crystal	symmetry	case	functional	remark	result	expt.
trigonal TiMoS2Se2	P3m1, no. 156	-	r2SCAN+rVV10	doubtful: it includes the strain energy of another functional's geometry	ΔE_f -1.07 eV atom⁻¹	-
TiAl2	Cmmm	+2.4% uniaxial strain along [100]	PET-OMat-S (machine-learned potential)	-	ΔE vs. the undeformed cell 4.094 meV atom⁻¹; axial stress under uniaxial loading (tensile positive) 3.414 GPa	-
trigonal CdBi4Te7	P-3m1, no. 164	-	LDA	doubtful: the gap is so narrow that the bands may be inverted	effective mass of electrons 0.08 m0	-
monoclinic CaZrTa2O8	C2, no. 5	-	GGA-PBEsol	-	cell parameter a 6.818 Å; unit-cell edge length b 10.73 Å; c-axis length 4.994 Å; ρ_calc 7.421 g/cm^3; mean nearest-neighbour distance 1.960 Å; conventional-cell β 130.5 deg	-
Co2CuAl	P-6m2	-	GGA-PBE	-	magnetic moment per atom 0.55 Bohr magnetons per atom	-
monoclinic NbW2Mo3	C2/m, no. 12	biaxially strained by +0.8% in the (010) plane	GGA-PBEsol	-	cell volume per atom 15.9 Å³ per atom	-
tetragonal ordered Ba0.5Sr0.5ZrO3	P4/mmm, no. 123	pressure: 4.5 GPa	TPSS	doubtful	hole effective mass (harmonic mean over directions) 1.240 m0	-
HfTe2	Pa-3	-	rev-vdW-DF2	-	bulk modulus B_0 70 GPa	-
monoclinic ordered GeS0.2Te0.8	Cm, no. 8	biaxially strained by +2.4% in the (001) plane	r²SCAN	-	cell volume per atom 27.4 Å³ per atom	-
cubic TiPdSn	F-43m, no. 216	in the HfPdSn lattice	HSE06	-	calculated smallest direct gap 1.599 eV	-
orthorhombic InGa3As3Bi	Amm2, no. 38	-	MACE-MPA-0 (machine-learned potential)	-	shear modulus (VRH average) 20.83 GPa; polycrystalline Young's modulus (Hill) 54.71 GPa	-
InAgO	P4/mmm	-	GGA-PBEsol	-	cell volume per atom 17.0 Å³ per atom	-
tetragonal TiRuNiGa	P4mm, no. 99	-	GGA-PBEsol	-	ρ_calc 8.756 g/cm^3; mean nearest-neighbour distance 2.546 Å; cell parameter a 3.059 Å; c-axis length 5.621 Å; average nearest-neighbor distance at the 14-coordinate Ga site 2.749 Å	-
CsTlMnO2	C2/m	-	PBE+U	-	magnetic moment per atom 0.00 Bohr magnetons per atom	-
cubic LiIn	Fd-3m, no. 227	-	GGA-PBE	-	cell volume per atom 20.3 Å³ per atom	volume 19.53 Å³/atom (diffraction)
Re3MoO12	Im-3m	-	GGA-PBEsol	-	ΔE_f -1.84 eV atom⁻¹	-
HfTiS2Se2	-	sheet, +1.5% biaxial strain in its plane	GGA-PBE	-	mean nearest-neighbour distance 2.520 Å; thickness t measured between outermost atomic centres 2.978 Å; minimum first-shell distance around Hf 2.526 Å; maximum first-shell bond length around hafnium 2.695 Å	-
monoclinic ordered Hf0.5Zr0.5NbO4	P2/m, no. 10	uniaxial [010] strain of +3%	GGA-PBE	-	cell parameter a 6.126 Å; unit-cell edge length b 3.675 Å; c-axis length 6.144 Å; ρ_calc 7.466 g/cm^3; mean nearest-neighbour distance 2.157 Å; minimum first-shell distance around Nb 2.150 Å	-
ordered GeS0.5Se1.5	-	nanosheet	GGA-PBE	-	mean density of states in a window of roughly ±0.2 eV centred on E_F 0.226 states/eV per atom	-
PbFCl-type BaFCl	-	-	r²SCAN	-	frequency of the lowest Γ-point optical mode (negative values denote imaginary frequencies) 82.52 cm^-1	-
wurtzite carborundum	-	-	RPBE	-	effective mass of electrons 0.37 m0	SiC (phase not stated): electron mass 0.6 m_e (mean value)
trigonal Zn3Hg3Se2Te4	P3m1, no. 156	-	Stillinger-Weber (force field)	-	frequency of the lowest Γ-point optical mode (negative values denote imaginary frequencies) 20.79 cm^-1	-
hexagonal ordered Na0.5Li0.5Ba3N	P-6m2, no. 187	biaxially strained by +1% in the (0001) plane	RPBE	-	mean density of states in a window of roughly ±0.2 eV centred on E_F 0.674 states/eV per atom; ΔE vs. the undeformed cell 0.972 meV atom⁻¹; average in-plane normal stress (+ tensile, − compressive) 0.387 GPa	-
monoclinic Mg3CdZn2O6	Cm, no. 8	biaxially strained by -1% in the (001) plane	GGA-PBEsol	-	effective mass of electrons 0.24 m0	-